Computed values

| Compound | Symmetry | Case | Functional | Remark | Result | observed |
|---|---|---|---|---|---|---|
| Hg2SbF6 | #2 | - | a fit to the RPA's screening (on r²SCAN's bands) | - | inverse screening length 1.09 Å⁻¹ | - |
| Hf16Ta2CdGa4C12Bi4 | #10 | - | r²SCAN+rVV10 | - | average volume per atom 17 Å³ per atom | - |
| calcite-type AlBO3 | - | - | r2SCAN | - | ρ_calc 3.61 g/cm3; E_compound − E_competing phases 2 meV atom⁻¹; cohesion energy 6.60 eV/atom | - |
| Al3NdC3 | #160 | - | r²SCAN+rVV10 | - | shear modulus G 119 GPa; elastic modulus 285 GPa | - |
| Y7Pd3 | P63mc | (21-30) surface | r2SCAN | - | surface energy per unit area 1.1 J/m2 | - |
| SiC | P42/mnm | - | r2SCAN | - | average volume per atom 11 Å³ per atom | SiC (R3m): volume = 10.33 Å³/atom (diffraction) |
| Th12AlCs23Se36 | #8 | - | HSE06 | - | calculated E_g^SOC 1.68 eV; ρ_calc 5.24 g/cm3; E_compound − E_competing phases 16 meV atom⁻¹ | - |
| SrCa3Mn8O16 | P1 | - | r²SCAN+U | - | shear modulus G 79 GPa; elastic modulus 200 GPa | - |
| BiVO4 | P21/m | - | r2SCAN | - | bulk modulus B_0 36 GPa | BiVO4 (C2/c): bulk modulus = 150 GPa |
| GeIr4Te7 | #146 | (10-11) facet, slab: large | RPBE | - | ΔE_H (RPBE) -0.65 eV; ΔE_O (RPBE) 1.43 eV; RPBE adsorption energy difference E_ads(H) − E_ads(O) -2.08 eV | - |
| La7Cu8RhO16 | P-1 | - | r²SCANh | - | average volume per atom 17 Å³ per atom | - |
| Pb2Cu6Sc2Ba3O5 | #25 | - | r2SCAN | - | average volume per atom 18 Å³ per atom | - |
| SnCaKRbO4 | #82 | - | HSE06 | - | calculated E_g (direct) 4.36 eV; ρ_calc 3.62 g/cm3; E_compound − E_competing phases 38 meV atom⁻¹ | - |
| PrNi7 | C2/m | - | r2SCAN | - | bulk modulus B_0 159 GPa | - |
| RbSc(CO3)2 | R-3 | - | r2SCAN | - | shear modulus G 24 GPa; elastic modulus 61 GPa | - |
| Al2PdFe2B2 | #65 | - | r2SCAN | - | shear modulus G 110 GPa; elastic modulus 280 GPa | - |
| IrMnO4 | #65 | - | r2SCAN | - | calculated energy band gap 0.0 eV | - |
| Lu2Ge2O7 | #62 | - | r2SCAN | - | net magnetic moment μ 0.0 μ_B/atom | - |
| PdRuCo | #166 | - | r2SCAN | - | ρ_calc 11.12 g/cm3; E_compound − E_competing phases 111 meV atom⁻¹; cohesion energy 4.94 eV/atom; density of states at the Fermi level 0.97 per eV per atom | - |
| NaTa6C6 | I4/mmm | - | r2SCAN | - | bulk modulus B_0 183 GPa | - |
| LuGdSiO5 | #14 | - | PBEsol, at the excited state's structure | - | energy depth of the 5d state of trivalent cerium below the conduction-band edge 0.67 eV | - |
| otavite (CdCO3) | - | start: HSE06 | G₀W₀@HSE06 | - | smallest direct quasiparticle gap from G0W0 on top of HSE06 7.08 eV; excess of the smallest direct quasiparticle bandgap over the fundamental one in one-shot GW from HSE06 0.88 eV | - |
| Hg2Hf2N | #164 | (0001) facet | r2SCAN | - | surface energy per unit area 1.0 J/m2 | - |
| Fe2Y4O9 | #14 | - | r²SCANh | the magnetic order is undecided | largest atomic magnetic moment 3.70 Bohr magnetons; magnetisation μ_0M 0.00 T; energy gain of the FM state over the most stable alternative spin configuration -78 meV per magnetic atom | - |
| AgSO4 | #11 | - | HSE06 | - | calculated E_g (direct) 1.98 eV | - |
| Pa3BaN3Te | #129 | - | r2SCAN | - | ρ_calc 8.81 g/cm3; E_compound − E_competing phases 318 meV atom⁻¹; cohesion energy 6.28 eV/atom; density of states at the Fermi level 0.56 per eV per atom | - |
| V2WMo2O12 | P21/c | - | r²SCAN+rVV10 | - | shear modulus G 30 GPa; elastic modulus 61 GPa | - |
| ordered Ba0.2Sr0.8O | #12 | - | r²SCAN+rVV10 | - | net magnetic moment μ 0.0 μ_B/atom | - |
| Ni9Au2O13 | Cm | - | r2SCAN | - | average volume per atom 11 Å³ per atom | - |
| HfLuF7 | #14 | (100) facet | r2SCAN | - | valence band maximum below the vacuum level 10.3 eV | - |
| InLi3SiSe5 | #33 | (010) facet, against: water | band alignment (HSE06, as a correction to r²SCAN+rVV10) | from the mean of two faces 0.3 eV apart | HSE06 driving force for photocatalytic H₂ evolution at pH 7 0.34 eV; band-edge overpotential for oxygen evolution χ(O₂) at pH 7 (HSE06) 1.52 eV; min(HER margin, OER margin) at pH = 7 (HSE06, most stable surface) 0.34 eV | - |
| AlY2O4Cl | #57 | - | HSE06 | - | calculated E_g (direct) 6.16 eV | - |